| compound | space group | system | experiment | functional | remark | result |
|---|---|---|---|---|---|---|
| La2AlRuO6 | P4/mmm, #123 | - | - | DFT-LDA | - | atomic volume 11.2 Å3/atom |
| FeNiCl4 | C2/m | +1.6% uniaxial strain along [010] | - | rev-vdW-DF2 | - | lattice constant a 11.60 Å; unit-cell edge length b 3.525 Å; lattice parameter c 6.028 Å; mass density 3.514 g/cm³; mean nearest-neighbour distance 2.405 Å; shortest Cl nearest-neighbour distance 2.395 Å |
| HfZrS4 | - | 2D form, +3.6% uniaxial strain along a shortest lattice vector, other dimensions held | - | HSE06@PBE | - | calculated smallest valence-to-conduction band gap at the same k-point 2.390 eV |
| In2Ga3As5 | I-4m2, #119 | +0.75% uniaxial strain along [110] | - | GGA-PBEsol | - | lattice constant a 4.130 Å; lattice parameter c 29.16 Å; mass density 5.433 g/cm³; mean nearest-neighbour distance 2.501 Å; shortest Ga nearest-neighbour distance 2.473 Å; maximum first-shell bond length around gallium 2.480 Å |
| mixed-valence perovskite CsAuCl3 | - | +1.6% uniaxial strain along [001] | unstrained CsAuCl3 (I4/mmm): volume = 30.49 Å³/atom (diffraction) | MACE-MPA-0+D3(BJ) (machine-learned potential) | - | atomic volume 30.7 Å3/atom |
| Ba2LaRuO6 | P-1 | +1% uniaxial strain along [100] | unstrained Ba2LaRuO6 (P-1): ordered moment = 1.96 μB (powder, for Ru, neutron diffraction) | HSE06@PBE | - | largest local spin magnetic moment μ_spin 1.990 μB |
| FeSi-type ruthenium monosilicide | - | - | - | PET-OMat-S (machine-learned potential) | - | atomic volume 13.3 Å3/atom |
| Sr2HfTiO6 | Pmm2, #25 | - | - | GGA-PBEsol | - | lattice constant a 4.011 Å; unit-cell edge length b 7.932 Å; lattice parameter c 4.058 Å; mass density 6.400 g/cm³; mean nearest-neighbour distance 2.087 Å; shortest O nearest-neighbour distance 1.838 Å |
| barium triselenide (BaSe3) | P-421m, #113 | +3% uniaxial strain along [100] | - | GGA-PBEsol | doubtful | relative permittivity ε_r (electronic contribution, averaged over directions) 9.464; direction-averaged n(0) 3.076 |
| wurtzite GaSb | P63mc | - | - | PET-OMat-S (machine-learned potential) | - | atomic volume 30.0 Å3/atom |
| ZrTi3N4 | C2/m, #12 | +3% biaxial strain in the (010) plane | - | GGA-PBE | - | lattice constant a 10.48 Å; unit-cell edge length b 3.017 Å; lattice parameter c 5.503 Å; mass density 5.636 g/cm³; mean nearest-neighbour distance 2.139 Å; shortest Ti nearest-neighbour distance 2.112 Å |
| Si5Ge3 | P-43m | +2.4% biaxial strain in the (111) plane | - | GFN1-xTB (tight binding) | - | atomic volume 23.6 Å3/atom |
| orthorhombic-I HfO2 | Pbca | -0.8% biaxial strain in the (001) plane | unstrained HfO2 (Pbca): volume = 11.04 Å³/atom (diffraction) | GGA-PBEsol | - | atomic volume 11.2 Å3/atom |
| Ti2TaNbRu4 | P4/mmm, #123 | - | - | r²SCAN | - | enthalpy of formation -0.57 eV per atom |
| HfWSe2Te2 | P3m1, #156 | - | - | vdW-DF-cx | doubtful: it includes the strain energy of another functional's geometry | enthalpy of formation -0.51 eV per atom |
| VPd3 | Pm-3m | - | - | GGA-PBE | not the ground state | C12 142.9 GPa; C44 109.4 GPa; largest local spin magnetic moment μ_spin 1.402 μB; intraband plasma frequency ω_p (isotropic average) 4.146 eV; direction-averaged ρλ 8.917 10⁻¹⁶ Ω m²; Voigt-Reuss-Hill Poisson ratio ν_VRH 0.299 |
| HfPtSSe3 | Pm, #6 | - | - | rev-vdW-DF2 | - | enthalpy of formation -0.87 eV per atom |
| In2AlN3 | Immm, #71 | - | - | DFT-LDA | - | atomic volume 11.1 Å3/atom |
| Au3Bi2PS6 | P-3m1, #164 | - | - | GGA-PBE | - | N(E) within ~0.4 eV of E_F 0.245 states/eV per atom |
| Al2SeS | Pmn21, #31 | - | - | DFT-LDA | doubtful: it relaxed to a cell whose proportions differ from the given one's by over 8% | atomic volume 23.0 Å3/atom |
| PtPd2NiSi4 | Pm | - | - | GGA-PBE | - | enthalpy of formation -0.55 eV per atom |
| TaVO5 | P21/m, #11 | +3.6% shear strain between [100] and [010] | - | optB88-vdW | doubtful: the cells may differ in a second way, such as a distortion that only some of them made, so their differences needn't come from the stated change | hole effective mass m_h* harmonically averaged over directions 2.531 m_e |
| HfAg | P4/nmm, #129 | - | - | AM05 | - | N(E) within ~0.2 eV of E_F 0.535 states/eV per atom; ⟨v_F⟩ 4.615 10⁵ m/s |
| AlInPAs | R3m, #160 | +0.8% biaxial strain in the (11-20) plane | - | GFN1-xTB (tight binding) | - | atomic volume 23.8 Å3/atom |
| AsSbSeTe2 | R3m, #160 | - | - | DFT-LDA | - | C33 46.10 GPa; C44 27.90 GPa; Voigt-Reuss-Hill Poisson ratio ν_VRH 0.237; longitudinal wave velocity of the polycrystalline aggregate 3.479 km/s; polycrystalline transverse sound velocity 2.043 km/s; Debye temperature from elastic constants 223.7 K |
| MgHgZn2Te4 | P-4m2 | -2.25% uniaxial strain along [100] | - | PET-OMat-S (machine-learned potential) | without LO-TO splitting | ω_max(Γ) 276 cm⁻¹ |
| Ti2CN | R-3m | +2% biaxial strain in the (0001) plane | - | GFN1-xTB (tight binding) | - | elastic strain energy 10.87 meV/atom; average in-plane stress (σ_xx + σ_yy)/2 (tensile > 0) 8.475 GPa |
| cesium tetrabromopalladate (Cs2PdBr4) | P4/mmm, #123 | - | - | r²SCAN | - | atomic volume 42.9 Å3/atom |
| CaPbHf2O6 | P4/mmm | on the lattice of CaPbTi2O6 | - | r²SCAN | doubtful | hole effective mass m_h* harmonically averaged over directions 1.584 m_e |
| lanthanum yttriate (LaYO3) | P3m1, #156 | -1.2% uniaxial strain along [1-100] | LaYO3 (Pnma): static permittivity = 29 (film, La2O3 and Y2O3 combined 1:1) | GGA-PBE | - | static dielectric constant κ 24.3 |
| MgZnSeTe | Pmm2, #25 | +1.5% biaxial strain in the (001) plane | - | HSE | - | calculated bandgap 2.24 eV |
| In8PAs7 | Pm, #6 | - | - | PET-OMAD-S (machine-learned potential) | - | min. optical phonon freq. at Γ (imag. as negative) 35.83 cm⁻¹ |